With r²SCAN+D3(BJ), we obtain for BeS [P-3m1] (-3% biaxial strain in the (0001) plane, other dimensions held) (remark: without LO-TO splitting) a highest-frequency Γ mode without LO–TO splitting of 662 cm-1.
With PET-MAD-S 1.6 (machine-learned potential), we obtain for Mo₂W₂Si₇Ge [I4mm] (under 3 GPa pressure) a mean atomic volume of 13.3 A^3/atom.
Calculations on PdTeSe [P3m1] with DFT-PBEsol yield a mean density of states in a window of roughly ±0.2 eV centred on E_F of 0.450 states/eV per atom, a ⟨v_F⟩ of 5.900 10⁵ m/s, an intraband plasma frequency ω_p (isotropic average) of 5.316 eV, an in-plane Drude plasma frequency of 5.564 eV, a free-carrier plasma energy in the c direction of 4.782 eV and a product of resistivity and electron mean free path, averaged over directions of 13.31 10⁻¹⁶ Ω m².
Calculations on lithium thioindate [P3m1] with rSCAN yield a theoretical E_gap of 2.68 eV. Measurements on LiInS2 (Pna21) find a band gap of 3.56 eV (295 K, optical transmittance).
With DFT-PBEsol, we obtain for GaInSc₄N₆ [P2/m] (remark: doubtful) a direction-averaged optical dielectric constant of 9.649, a lattice thermal conductivity (κ_xx + κ_yy + κ_zz)/3 at room temperature of 5.286 W/mK, a mean phonon thermal conductivity κ_ph at room temperature, excluding phonon-isotope scattering of 5.291 W/mK and an orientationally averaged refractive index in the long-wavelength limit of 3.106.
Calculations on GaV₂C MAX phase with LAK yield a formation enthalpy of -0.57 eV per atom.
Calculations on TaTe4 [P4/mcc] with DFT-PBEsol yield a lowest ω_opt(Γ) (< 0 if imaginary) of 46.67 cm-1.
With hybrid DFT (HSE06), we obtain for SnMg₃SrN₄ [Cm] (biaxially strained by +2.25% in the (001) plane) a lowest ω_opt(Γ) (< 0 if imaginary) of 60.43 cm-1.
Calculations on LuFrSe₂ [R3̄m] (biaxially strained by +0.8% in the (101̄0) plane) with DFT-PBEsol yield a mean atomic volume of 31.1 A^3/atom.
With HISS, we obtain for chalcopyrite cadmium tin phosphide a theoretical minimum direct band gap of 1.670 eV. When it is measured, the band gap is 1.17 eV.
With hybrid DFT (HSE06), we obtain for gallium vanadate [I4₁/a] (remark: doubtful: it relaxed to a cell whose proportions differ from the given one's by over 8%) an electron effective mass of 1.85 m0.
With DFT-PBEsol, we obtain for LiPt₂B [P3̄m1] a mean atomic volume of 13.3 A^3/atom.
With DFT (r2SCAN), we obtain for Cu₂PS₄ [I4̄2m] (biaxially strained by +1.2% in the (001) plane) a cell parameter a of 5.542 Å, a unit-cell parameter c of 8.888 Å, a theoretical density of 3.483 g/cm^3, an average nearest-neighbor distance ⟨d_NN⟩ of 2.120 Å, a shortest S nearest-neighbour distance of 2.058 Å and a longest center-to-vertex distance in the S coordination polyhedron of 2.277 Å.
With MACE-MPA-0 (machine-learned potential), we obtain for Zr4MoPd [P4/mmm] an elastic tensor component C44 of 39.81 GPa, a Voigt-Reuss-Hill Poisson ratio ν_VRH of 0.372, a v_L (polycrystal) of 4.733 km s⁻¹, a polycrystalline shear wave velocity of 2.136 km s⁻¹ and a θ_D from elastic constants of 263.5 K.
With AM05, we obtain for Pd₂HfMg [Fm3̄m] (biaxially strained by +3% in the (111) plane) a mean atomic volume of 17.2 A^3/atom.
Calculations on ordered Ba₀.₅Ca₀.₅N₆ [Pm] with DFT (r2SCAN) (remark: doubtful: two programs disagree under PBEsol) yield a formation enthalpy of -0.18 eV per atom.
With DFT (r2SCAN), we obtain for Al₄InSbAs₄ [Imm2] (biaxially strained by +1% in the (001) plane) a longest center-to-vertex distance in the As coordination polyhedron of 2.631 Å and an ε_⊥ (normal to the (001) plane) of -0.997 %.
Calculations on Sr₄BaN₂Se₂ [C2/m] with DFT-PBEsol yield a polycrystalline shear wave velocity of 2.099 km s⁻¹ and a θ_D from elastic constants of 234.4 K.
Calculations on Ta2W [I4/mmm] with DFT-PBEsol yield a mean atomic volume of 16.9 A^3/atom.
With DFT-PBEsol, we obtain for ScTi [Pmma] a v_L (polycrystal) of 5.764 km s⁻¹, a polycrystalline shear wave velocity of 3.136 km s⁻¹ and a θ_D from elastic constants of 385.2 K.
Calculations on Na₈Se₃O [Pm3̄m] with DFT (r2SCAN) (remark: doubtful) yield a reciprocal of the direction-averaged inverse hole effective mass of 1.389 m0.
With MACE-MPA-0 (machine-learned potential), we obtain for WMoPt4 [P4/mmm] a mean atomic volume of 15.6 A^3/atom.
Calculations on trinickel aluminide [Fm3̄m] with DFT-PBEsol yield a mean atomic volume of 11.0 A^3/atom.
Calculations on PdNa₂H₆ [Fm3̄m] (under uniaxial strain of +3% in the [001] direction) with HSE06+BSE yield an electron–hole binding energy of the lowest direct excitonic state of 0.784 eV, an optical gap (lowest bright exciton) of 4.168 eV and a refractive index at 589 nm including excitonic effects of 2.183.
Calculations on SrPtSi2 [R-3m] with PET-OMat-S (machine-learned potential) yield a bulk modulus of 78 GPa.
Calculations on InGeTe₂ [R3̄m] with DFT-PBEsol yield a lowest ω_opt(Γ) (< 0 if imaginary) of 69.13 cm-1.
Calculations on Ag₂RbFrSe₂ [C2/m] with PET-MAD-S 1.6+D3(BJ) (machine-learned potential) yield a mean atomic volume of 31.0 A^3/atom.
Calculations on post-perovskite calcium stannate with DFT (r2SCAN) yield a formation enthalpy of -2.47 eV per atom.
Calculations on GaZr₂N [R3m] with DFT (r2SCAN) yield a resistivity ρ at 300 K of 33.6 uOhm cm.
Calculations on LaHBr₂ [R3m] (in the LaHCl₂ lattice) with HSE06+D3 yield a theoretical E_gap of 4.74 eV.
Calculations on W2S [P4/nmm] with BEEF-vdW yield a mean atomic volume of 17.0 A^3/atom.
Calculations on Ni₃Sr [R3̄m] with DFT-PBEsol yield a theoretical density of 6.226 g/cm^3, an average nearest-neighbor distance ⟨d_NN⟩ of 2.452 Å, a cell parameter a of 4.017 Å, a unit-cell parameter c of 15.10 Å and an avg. NN distance at the Sr site (2 neighbors) of 2.797 Å.